DFT results

1. Ti3NbC4 (#166): MACE-MPA-0 (machine-learned potential) VRH shear modulus G 196.9 GPa, E_Hill 478.6 GPa, C11 530.5 GPa, C12 143.5 GPa, C13 166.6 GPa, C33 510.3 GPa; vs measured: Ti0.75Nb0.25C (alloy, Fm-3m): Young's modulus 497 GPa (nanoindentation)
2. Au3Cu (Pm-3m): r²SCAN (remark: doubtful) N(E) within ~0.2 eV of EF 0.244 states/eV per atom
3. DyNbS4 (#119), at 3 GPa: MACE-MPA-0 (machine-learned potential) volume 24 Å3/atom
4. Si, sheet: r²SCAN (remark: without LO-TO splitting) maximum zone-center phonon frequency (no LO-TO splitting) 602 1/cm
5. Zr3Si3N8 (#174), biaxially strained by -1.6% in the (0001) plane: HSE06@PBE theoretical smallest valence-to-conduction band gap at the same k-point 3.249 eV
6. Heusler TiFe2Sn (#225), biaxially strained by -1.6% in the (001) plane: PET-OMat-S (machine-learned potential) (remark: without LO-TO splitting) maximum zone-center phonon frequency (no LO-TO splitting) 270 1/cm
7. Zn4P2S (#123): PBE ΔHf 0.0 eV atom⁻¹
8. RhPt (#166): PBE volume 15 Å3/atom
9. SnSe, sheet: LDA minimum optical phonon frequency ω_min at the Γ point (imaginary modes negative) 38.24 1/cm
10. C14 Laves phase TiFe2 (P63/mmc), -2% biaxial strain in the (11-20) plane: PBEsol magnetic moment 0.4 μB per atom
11. Zn3SiO5 (#129), biaxially strained by +0.5% in the (001) plane: LDA (remark: doubtful) orientationally averaged effective hole mass (harmonic average) 1.421 m_e
12. RbKS3 (#36), under uniaxial strain of -1.5% in the [001] direction: PET-OMat-S (machine-learned potential) volume 30 Å3/atom